| formula | space group | case | functional | calculated E_g (direct) [eV] | experiment |
|---|---|---|---|---|---|
| PbZn2S2Se | I-4m2 | - | HSE06@PBE | 2.073 | - |
| zinc-blende AlP | F-43m | at 1.5 GPa | GW (G0W0 from PBEsol) | 4.254 | AlP (F-43m) at ambient pressure: smallest direct gap 3.62 eV (experimental value from Madelung's handbook) |